Computed values

In4Al2NSbAs4 (Pm, #6) by r²SCAN => atomic volume 25.0 Å^3/atom
Cs2NaGaF6 (Fm-3m, #225) by MS2 => atomic volume 16.7 Å^3/atom
ordered In0.625Ga0.375P (R3m, #160) by PBEsol => atomic volume 23.4 Å^3/atom
chalcopyrite AgInS2 (I-42d) by WC => atomic volume 24.2 Å^3/atom [experiment: volume 24.16 Å³/atom (diffraction)]
MgScRu (P-62m) by optB86b-vdW => atomic volume 17.6 Å^3/atom
NaGaAs (C2/m, #12), (001) in-plane biaxial strain of -2% by BEEF-vdW => atomic volume 23.8 Å^3/atom
Ag2HgGeS3Te (Cm, #8), (001) in-plane biaxial strain of +3% by optPBE-vdW => atomic volume 26.6 Å^3/atom
Lu3TaO7 (C2221) by r²SCAN => atomic volume 12.8 Å^3/atom
Pb6CdSTe6 (R3m), -0.75% biaxial strain in the (0001) plane by PBEsol => atomic volume 31.0 Å^3/atom
VNO2F6 (Cmmm, #65), external pressure of 3 GPa by HSE06+D3(BJ) => atomic volume 11.4 Å^3/atom
LiHSe (Cc) by PBEsol => atomic volume 17.5 Å^3/atom
In3Al3P2Sb4 (P3m1, #156) by HSE06 => atomic volume 28.9 Å^3/atom